{"formula": "NiRh3", "sg": "P63/mmc", "case": "at 8 GPa", "xc": "PBEsol", "density of electronic states g(E) within roughly 0.2 eV on either side of the Fermi level [states/eV per atom]": 1.453, "spin polarization near E_F [%]": -10.57, "max. atomic spin moment m_s [μB]": 0.838}
{"formula": "ULi4O5", "sg": "I4/m", "case": "(001) biaxial strain, ε = +0.75%", "xc": "r2SCAN", "ε_s": 16.5}
{"formula": "Cd2Mg2CsAs3", "sg": "Pmmm", "xc": "SevenNet-l3i5 (machine-learned potential)", "VRH shear modulus G [GPa]": 11.20, "polycrystalline Young's modulus (Hill) [GPa]": 28.53, "Hill-averaged Poisson ratio": 0.274, "longitudinal wave speed c_L in a polycrystal [km s⁻¹]": 2.792, "transverse sound velocity v_t of the polycrystalline aggregate [km s⁻¹]": 1.557, "θ_D^el [K]": 169.2}
{"formula": "Ta2ScLuO8", "sg": "P2", "xc": "MACE-MPA-0 (machine-learned potential)", "incompressibility [GPa]": 159}
{"formula": "Nb5Al3C", "sg": "P63/mcm", "xc": "PET-OMAD-S (machine-learned potential)", "single-crystal elastic constant C44 [GPa]": 90.59, "Hill-averaged Poisson ratio": 0.266, "longitudinal wave speed c_L in a polycrystal [km s⁻¹]": 6.163, "transverse sound velocity v_t of the polycrystalline aggregate [km s⁻¹]": 3.478, "θ_D^el [K]": 462.7}
{"formula": "PbSiAs2", "sg": "I-42d", "case": "on the lattice of CdSiAs2", "xc": "PBEsol", "density of electronic states g(E) within roughly 0.2 eV on either side of the Fermi level [states/eV per atom]": 0.294}
{"formula": "InNiY", "sg": "Pnma", "xc": "MS0", "remark": "doubtful: it includes the strain energy of another functional's geometry", "relative energy E_rel (reference: P-62m structure) [meV per atom]": 18.61}
{"formula": "TcTlCsFCl5", "sg": "Imm2", "xc": "HISS", "remark": "doubtful: the run may have ended in a false, metastable or unconverged electronic or spin state", "computed energy band gap [eV]": 0.00}
{"formula": "InBi", "sg": "P4/nmm", "case": "-1% uniaxial strain along [110]", "lab value": "unstrained InBi (P4/nmm): volume = 29.88 Å³/atom (diffraction)", "xc": "r2SCAN", "V/N [Å³/atom]": 31.5}
{"formula": "PbPt2Pu2", "sg": "P4/mbm", "xc": "r2SCAN", "net spin moment [Bohr magnetons per atom]": 2.05}
{"formula": "In4Ge3", "sg": "R-3m", "xc": "PBEsol", "heat of formation [eV per atom]": 0.12}
{"formula": "HfPtS4", "sg": "P1", "case": "at 6 GPa", "xc": "rev-vdW-DF2", "V/N [Å³/atom]": 18.2}
{"formula": "inverse Heusler CoFe2Si", "case": "+3% biaxial strain parallel to (001), zero out-of-plane strain", "lab value": "unstrained CoFe2Si (F-43m): saturation moment per atom = 1.22 μB (polycrystal, 5 K, SQUID magnetometry at 5 T)", "xc": "GAM", "net spin moment [Bohr magnetons per atom]": 1.54}
{"formula": "InSH", "sg": "Pm", "case": "uniaxial strain ε = +2% along [001]", "xc": "HSE06+D3", "computed energy band gap [eV]": 2.48}
{"formula": "H6SeSBr2", "sg": "R3m", "xc": "r²SCAN+D3(BJ)", "remark": "doubtful: it relaxed to a cell whose proportions differ from the given one's by over 8%", "average electron effective mass [m_0]": 0.54}
{"formula": "Ga2Pb2O5", "sg": "Immm", "xc": "r2SCAN", "computed minimum direct band gap [eV]": 2.345}
{"formula": "RhAuGeS4", "sg": "Imma", "xc": "HSE06", "computed energy band gap [eV]": 1.43}
{"formula": "GaNi3", "sg": "I4/mmm", "case": "uniaxial strain ε = -1.5% along [110]", "xc": "AM05", "mean Fermi velocity ⟨v_F⟩ [10⁵ m/s]": 1.870}
{"formula": "BiCu2LaS4", "sg": "P2/m", "xc": "r2SCAN", "⟨d⟩ from the Cu site to its 6 NNs [Å]": 2.700}
{"formula": "AlBiBaS4", "sg": "C2/m", "xc": "r2SCAN", "⟨d⟩ from the Al site to its 3 NNs [Å]": 2.219}
{"formula": "AlCr2YO6", "sg": "R3", "xc": "HSE06", "VRH shear modulus G [GPa]": 103.5, "polycrystalline Young's modulus (Hill) [GPa]": 266.4, "single-crystal elastic constant C11 [GPa]": 365.6, "single-crystal elastic constant C12 [GPa]": 171.2, "single-crystal elastic constant C13 [GPa]": 132.4, "single-crystal elastic constant C33 [GPa]": 296.6}
{"formula": "yttrium selenide fluoride (YSeF)", "sg": "C2/m", "lab value": "YSeF (Pnma): volume = 21.28 Å³/atom (diffraction)", "xc": "rev-vdW-DF2", "V/N [Å³/atom]": 21.1}
{"formula": "LiNi4Sc", "sg": "F-43m", "case": "constrained to the ScNi4Cu lattice", "xc": "PBEsol+SOC", "density of electronic states g(E) within roughly 0.2 eV on either side of the Fermi level [states/eV per atom]": 0.876}
{"formula": "Ni3Pd3GeSi5", "sg": "P4mm", "case": "-3.6% [110] uniaxial strain, lateral dimensions fixed", "xc": "LDA", "density of electronic states g(E) within roughly 0.4 eV on either side of the Fermi level [states/eV per atom]": 0.297}
{"formula": "ordered Ge0.5Si3.5C", "sg": "Imm2", "case": "sheared by +2.25% between the [010] and [001] axes", "xc": "r2SCAN", "density of electronic states g(E) within roughly 0.2 eV on either side of the Fermi level [states/eV per atom]": 0.051, "energy relative to the unstrained structure [meV per atom]": 2.785, "shearing stress [GPa]": 2.514}
{"formula": "stannite SnHgCu2Se4", "sg": "I-42m", "lab value": "volume = 24.25 Å³/atom (diffraction)", "xc": "PET-OMAD-S (machine-learned potential)", "V/N [Å³/atom]": 24.1}
{"formula": "half-Heusler CoVGe", "xc": "PET-OMat-S (machine-learned potential)", "V/N [Å³/atom]": 14.0}
{"formula": "Ga3Zn4AgY2", "sg": "P-4m2", "xc": "r2SCAN", "density of electronic states g(E) within roughly 0.2 eV on either side of the Fermi level [states/eV per atom]": 0.309, "VRH shear modulus G [GPa]": 45.66, "polycrystalline Young's modulus (Hill) [GPa]": 116.8, "single-crystal elastic constant C11 [GPa]": 148.4, "single-crystal elastic constant C12 [GPa]": 45.75, "single-crystal elastic constant C13 [GPa]": 65.43}
{"formula": "tungstia (WO3)", "sg": "Pbcn", "case": "+3.6% [001] uniaxial strain, lateral dimensions fixed", "lab value": "unstrained WO3 (P21/c): electron mass = 0.9 m_e (298 K, approximate value)", "xc": "PBEsol", "remark": "doubtful: the cell isn't fully relaxed", "average electron effective mass [m_0]": 0.35}
{"formula": "B2 TiNi", "sg": "Pm-3m", "case": "at 8 GPa", "lab value": "TiNi (P21/m) at ambient pressure: volume = 13.68 Å³/atom (diffraction)", "xc": "r2SCAN", "V/N [Å³/atom]": 12.8}
{"formula": "Ni2Ru3Mo", "sg": "Amm2", "case": "uniaxial strain ε = -1% along [100]", "xc": "r2SCAN", "maximum distance from Mo to its first-shell neighbors [Å]": 2.752, "⟨ε_⊥⟩ [%]": 0.284}
{"formula": "Ag3PS4", "sg": "Pmn21", "case": "-2.4% uniaxial strain along [010]", "lab value": "unstrained Ag3PS4 (Pmn21): volume = 21.32 Å³/atom (diffraction)", "xc": "PBEsol", "V/N [Å³/atom]": 20.6}